Simulation summary

## elemental phosphorus [R-3m], at 6 GPa
SCAN+rVV10 results
mean atomic volume: 19.1 Å^3/atom
expt.: P (Cmce) at ambient pressure: volume = 19.03 Å³/atom (293 K, diffraction)

## Ba2MnP2O8 [C2/m], -1.6% biaxial strain in the (001) plane
r2SCAN results
max. atomic spin moment ms: 4.274 μB
energy difference ΔE with respect to the unstrained lattice: 4.154 meV per atom
avg. in-plane stress (+ = tension): -2.596 GPa

## PdTeO3 [P21/m], +2% (001) biaxial strain
HSE06 results
photon energy at which the absorption coefficient reaches 10 μm⁻¹: 3.375 eV
optical reflectivity at a wavelength of 589 nm: 16.40 %
index of refraction at 589 nm: 2.361
589 nm extinction coefficient: 0.000
index of refraction at 193 nm: 2.040
193 nm extinction coefficient: 1.159

## FePt2Ni6 [C2/m]
PBEsol results
E_f: -0.06 eV atom⁻¹

## CaWO4 [I41/a]
evGW@r²SCAN results
calculated direct gap Eg,dir: 7.090 eV
median photon energy hν for optical transitions: 11.74 eV

## WMoPt2 [P4/mmm]
PBEsol results
mean atomic volume: 15.0 Å^3/atom

## diantimony trioxide [R-3c]
PBEsol results
E_f: -1.22 eV atom⁻¹
expt.: Sb4O6 (cubic, Fd-3m): formation enthalpy = -1440.6 kJ/mol (298 K)

## C30H20OS [P-1]
HISS+SOC results
conduction-band effective mass: 2.17 mₑ

## dirubidium oxide [Pnma]
PBEsol results
modulus of rigidity (Hill average): 9.41 GPa
isotropic Young's modulus in the Voigt–Reuss–Hill (VRH) scheme: 24.57 GPa
Voigt-Reuss-Hill Poisson ratio ν_VRH: 0.306
aggregate compressional wave velocity VP: 2.765 km/s
transverse elastic wave velocity in the polycrystal: 1.461 km/s

## SnGe4Si7 [P3m1]
GFN1-xTB (tight binding) results
bulk modulus B: 77 GPa

## C6H11NO2 [P-1]
rVV10 results
remark: doubtful: the cell isn't fully relaxed
mean atomic volume: 7.6 Å^3/atom
expt.: volume = 8.07 Å³/atom (293 K, diffraction)

## PtCuF6 [R-3], at 4 GPa
vdW-DF-C09 results
calculated Eg: 0.00 eV

## SNF [P-421c], at 1 GPa
r²SCAN+D3(BJ) results
unit-cell parameter a: 8.915 Å
crystallographic density Dx: 2.690 g/cm³
⟨dNN⟩: 1.574 Å
shortest N–X distance (X in the first shell): 1.540 Å
largest N–ligand distance in the first coordination shell: 1.645 Å
expt.: SNF (P-421c) at ambient pressure: a = 9.193, c = 4.299 Å (single crystal, X-ray diffraction); SNF (tetragonal, P-421c) at ambient pressure: density = 2.326 g/cm³ (293 K)

## U2BiN2 [I4/mmm]
WC results
net spin moment: 0.61 μ_B/atom

## Np [P4/nmm]
CHGNet 0.3.0 (machine-learned potential) results
modulus of rigidity (Hill average): 28.69 GPa
isotropic Young's modulus in the Voigt–Reuss–Hill (VRH) scheme: 82.91 GPa
ΔE relative to Pnma: 32.90 meV per atom
Voigt-Reuss-Hill Poisson ratio ν_VRH: 0.445
aggregate compressional wave velocity VP: 3.680 km/s
transverse elastic wave velocity in the polycrystal: 1.161 km/s
expt.: Np (Pnma): shear modulus = 82 GPa (polycrystal, 298 K, From ultrasonic shear speed), Young's modulus = 200 GPa (polycrystal, 298 K, From ultrasonic longitudinal and shear speeds), Poisson's ratio = 0.22 (polycrystal, 298 K, From ultrasonic longitudinal and shear speeds), longitudinal speed of sound = 3.34 km/s (polycrystal, 298 K, Ultrasonic pulse overlap), transverse speed of sound = 2 km/s (polycrystal, 298 K, Ultrasonic pulse overlap)

## MnGaAl3 [Imma], moments aligned ferromagnetically
PBEsol results
mean atomic volume: 15.2 Å^3/atom